hexagonal CrH [P63/mmc]
functional: PBEsol
isotropic shear modulus: 174 GPa
isotropic Young's modulus: 430 GPa
isotropic Poisson's ratio: 0.235
elastic constant C11: 472 GPa
elastic constant C12: 182 GPa
elastic constant C13: 155 GPa

Tl2SeO4 [Pnma]
functional: revTPSS
remark: it relaxed far from the starting structure
lattice constant a: 7.970 Å
lattice constant b: 5.843 Å
lattice constant c: 11.482 Å
measured: a = 7.927, b = 6.086, c = 10.934 Å (291 K, diffraction, on the paper's own axes)

Be3Mn4Si3O12S [P-43n]
functional: PBE+D3
remark: D3 may have made this false
computed band gap: 2.5 eV

NaI (sodium iodide) [Fm-3m]
functional: LAK
TO phonon at Γ: 107 cm⁻¹
measured: zone-centre TO phonon 117 cm⁻¹ (infrared reflectivity oscillator fit)

cubic scandium oxide [Ia-3]
functional: r2SCANh
computed band gap: 5.4 eV
measured: optical gap 5.65 eV (polycrystal, Tauc analysis of the UV absorption edge)

Li2SiO3 [Cmc21]
functional: PBE+D3
energy of formation: -2.6 eV/atom
measured: formation enthalpy -1648.1 kJ/mol (298 K)

YLF (YLF)
functional: vdW-DF2
isotropic shear modulus: 33.7 GPa
isotropic Young's modulus: 88.6 GPa
isotropic Poisson's ratio: 0.313
elastic constant C11: 118 GPa
elastic constant C12: 50.0 GPa
elastic constant C13: 58.0 GPa
measured: shear modulus 35 GPa (Voigt average of ultrasonic elastic constants), Young's modulus 75 GPa (tetragonal, single crystal, 300 K), Poisson's ratio 0.33 (tetragonal), C11 121 GPa (ultrasonic), C12 60.9 GPa (ultrasonic), C13 52.6 GPa (single crystal)

Ba3ThSe7 [Imm2], on the r2SCAN+rVV10 structure
functional: PBE0
computed band gap: 2.5 eV